Computed values

SnGe5 (Imm2), +1.5% biaxial strain in the (010) plane / PET-MAD-S 1.6 (machine-learned potential) / mean atomic volume: 25.4 A^3/atom
monoclinic Ni2YB2 (C2/c, No. 15) / PBEsol / mean atomic volume: 11.8 A^3/atom
orthorhombic PtZr2Si2 (Immm, No. 71) / r2SCAN / mean atomic volume: 16.9 A^3/atom
tetragonal Ta2CO (P4/mmm, No. 123) / TM / mean atomic volume: 11.0 A^3/atom
NiSnF6 (R-3), at 5 GPa / PBEsol / mean atomic volume: 11.6 A^3/atom [observed: NiSnF6 (R-3) at ambient pressure: volume 13.18 Å³/atom (diffraction)]
cubic CuWTa2 (Fm-3m, No. 225) / SevenNet-0 (machine-learned potential) / mean atomic volume: 16.2 A^3/atom
orthorhombic ZnGeN2 (Pna21), +0.75% biaxial strain in the (001) plane / r2SCAN / mean atomic volume: 11.5 A^3/atom [observed: unstrained ZnGeN2 (Pna21): volume 11.40 Å³/atom (diffraction)]
orthorhombic PtRh3 (Cmmm, No. 65) / rev-vdW-DF2 / mean atomic volume: 14.4 A^3/atom
rhombohedral Al3Pt2 (R-3m, No. 166) / HISS / mean atomic volume: 15.0 A^3/atom
Ta2V2GeSi (P4mm) / optB88-vdW / mean atomic volume: 15.1 A^3/atom
Mo5W (Cmmm) / r2SCAN / mean atomic volume: 15.7 A^3/atom
tetragonal Zn2ScSb (I4/mmm, No. 139) / LDA / mean atomic volume: 17.9 A^3/atom
rhombohedral ZnHg3S4 (R3m, No. 160) / vdW-DF3-opt2 / mean atomic volume: 24.5 A^3/atom
tetragonal BeSiSb2 (I-42d, No. 122) / AM05 / mean atomic volume: 24.4 A^3/atom
orthorhombic In3Zn3Pt2PdZr3 (Imm2, No. 44) / r2SCAN / mean atomic volume: 17.9 A^3/atom
tetragonal AuLa3N3 (P4/mmm, No. 123) / PET-OMat-S (machine-learned potential) / mean atomic volume: 18.6 A^3/atom
cubic CdAgPdHf (F-43m, No. 216) / PBEsol / mean atomic volume: 17.6 A^3/atom
rhombohedral Zn2SSe (R3m, No. 160) / Stillinger-Weber (force field) / mean atomic volume: 21.4 A^3/atom
monoclinic SnSr2O2SeS (Cm, No. 8), (100) plane strained biaxially by -1% / PET-OMAD-S (machine-learned potential) / mean atomic volume: 20.1 A^3/atom
Ga4NP2As (Pmm2) / PBEsol / mean atomic volume: 18.1 A^3/atom
trigonal Bi4Sb2S3 (P-3m1, No. 164), (0001) plane strained biaxially by +1.5% / rVV10 / mean atomic volume: 30.1 A^3/atom
cubic FeCo2Si (Fm-3m, No. 225), uniaxial [001] strain of -3.6% / MACE-MPA-0 (machine-learned potential) / mean atomic volume: 11.0 A^3/atom
hexagonal Ga3Cu2Ca (P6/mmm, No. 191) / GAM / mean atomic volume: 17.5 A^3/atom
AlB2-type HfB2 / PBEsol / mean atomic volume: 9.7 A^3/atom [observed: volume 9.90 Å³/atom (diffraction)]